According to DFT-PBEsol, HfVTi2N4 (Pmm2) (remark: without LO-TO splitting) has an ω_max(Γ) of 732 cm⁻¹.
According to DFT-HSE06, CdTiSeO6 (P312) (remark: without LO-TO splitting) has an ω_max(Γ) of 725 cm⁻¹.
According to DFT-HSE06, ordered Ga0.25Al0.75As0.25Sb0.75 (Amm2) (pressure: 1 GPa) (remark: without LO-TO splitting) has an ω_max(Γ) of 361 cm⁻¹.
At the DFT-PBEsol level, CdSnS2 (R-3m) (in the PbSnS2 lattice) (remark: without LO-TO splitting) shows an ω_max(Γ) of 201 cm⁻¹.
According to GFN1-xTB (tight binding), ordered Ge0.5Si0.5C (P-6m2) (uniaxial ε_[11-20] = +1%, ε⊥ = 0) (remark: without LO-TO splitting) has an ω_max(Γ) of 858 cm⁻¹.
According to DFT-r2SCAN, ZrPdSi (Pnma) (remark: without LO-TO splitting) has an ω_max(Γ) of 360 cm⁻¹.
According to DFT-PBEsol, Mg2LaNbO6 (R3) (remark: without LO-TO splitting) has an ω_max(Γ) of 696 cm⁻¹.
At the DFT-r2SCAN level, Nb2Cu (I4/mcm) (remark: without LO-TO splitting) shows an ω_max(Γ) of 306 cm⁻¹.
At the PET-OMat-S (machine-learned potential) level, Be3Hg5S6Se2 (P3m1) (remark: without LO-TO splitting) shows an ω_max(Γ) of 617 cm⁻¹.
According to DFT-PBEsol, Rb2ZnSnTe4 (I-42m) (remark: without LO-TO splitting) has an ω_max(Γ) of 196 cm⁻¹.
At the DFT-PBEsol level, Ba2MgSeO6 (Fm-3m) (remark: without LO-TO splitting) shows an ω_max(Γ) of 664 cm⁻¹.
As measured, unstrained ZnTe (zinc blende, F-43m) has a highest zone-centre phonon of 177 cm⁻¹ (single crystal, 300 K, off-resonance Raman). According to MACE-MPA-0 (machine-learned potential), wurtzite zinc telluride (P63mc) (+3% biaxial (11-20) strain at constant perpendicular cell length) (remark: without LO-TO splitting) has an ω_max(Γ) of 151 cm⁻¹.
At the DFT-PBEsol level, ordered Sc0.25In0.25Al0.5N (P2/m) (pressure: 4 GPa) (remark: without LO-TO splitting) shows an ω_max(Γ) of 673 cm⁻¹.
At the MACE-MPA-0 (machine-learned potential) level, Ba3TiS4O (R3m) (remark: without LO-TO splitting) shows an ω_max(Γ) of 756 cm⁻¹.
Experiment gives BaSi2 (orthorhombic, Pnma) a highest zone-centre phonon of 486 cm⁻¹ (film, Raman microscopy). According to MACE-MPA-0 (machine-learned potential), trigonal barium disilicide (remark: without LO-TO splitting) has an ω_max(Γ) of 346 cm⁻¹.
At the DFT-PBEsol level, SrCaO2 (I41/amd) (remark: without LO-TO splitting) shows an ω_max(Γ) of 348 cm⁻¹.
According to DFT-PBEsol, In2Al2PAs3 (P-4m2) (remark: without LO-TO splitting) has an ω_max(Γ) of 366 cm⁻¹.
At the DFT-HSE06 level, AcGaF6 (R-3m) (pressure: 16 GPa) (remark: without LO-TO splitting) shows an ω_max(Γ) of 663 cm⁻¹.
According to DFT-HSE06, Ba4SrAu2S7O (Cm) (+1.5% biaxial strain in the (100) plane) (remark: without LO-TO splitting) has an ω_max(Γ) of 503 cm⁻¹.
According to DFT-PBEsol, Ta4ZrNbW2Co4 (Amm2) (remark: without LO-TO splitting) has an ω_max(Γ) of 336 cm⁻¹.
At the DFT-PBEsol level, MgYGaGe2 (P3m1) (remark: without LO-TO splitting) shows an ω_max(Γ) of 290 cm⁻¹.
According to DFT-PBEsol, MgHgSn2As3P (P1) (remark: without LO-TO splitting) has an ω_max(Γ) of 341 cm⁻¹.
At the DFT-PBEsol level, Ca4AlAs (P4/mmm) (remark: without LO-TO splitting) shows an ω_max(Γ) of 234 cm⁻¹.
At the DFT-r2SCAN level, ScY4N5 (I4/m) (remark: without LO-TO splitting) shows an ω_max(Γ) of 513 cm⁻¹.
At the DFT-PBEsol level, ordered AgIn0.5Al0.5Se0.5S1.5 (P1) (remark: without LO-TO splitting) shows an ω_max(Γ) of 418 cm⁻¹.
According to DFT-HSE06, ordered Ga0.5Al0.5P0.75Sb0.25 (R3m) ([0001], [1-100] shear strain component = +2.25%) (remark: without LO-TO splitting) has an ω_max(Γ) of 453 cm⁻¹.
According to DFT-HSE06, Ba2BiSbO6 (R-3) (on the lattice of Sr2BiSbO6) (remark: without LO-TO splitting) has an ω_max(Γ) of 754 cm⁻¹.
At the DFT-r2SCAN level, chalcopyrite-type CuPN2 (+1.6% [001] uniaxial strain) (remark: without LO-TO splitting) shows an ω_max(Γ) of 1016 cm⁻¹.
At the DFT-r2SCAN level, NaAg2InCl6 (R3) (remark: without LO-TO splitting) shows an ω_max(Γ) of 273 cm⁻¹.
According to rVV10, gallium(I) bromide (GaBr) (C2/m) (in the GaCl lattice) (remark: without LO-TO splitting) has an ω_max(Γ) of 304 cm⁻¹.
At the DFT-r2SCAN level, In2Ga3BP6 (Pmm2) (in the In2Ga3BAs6 lattice) (remark: without LO-TO splitting) shows an ω_max(Γ) of 564 cm⁻¹.
At the PET-OMAD-S (machine-learned potential) level, SrMgAg2Si2 (P-3m1) (remark: without LO-TO splitting) shows an ω_max(Γ) of 265 cm⁻¹.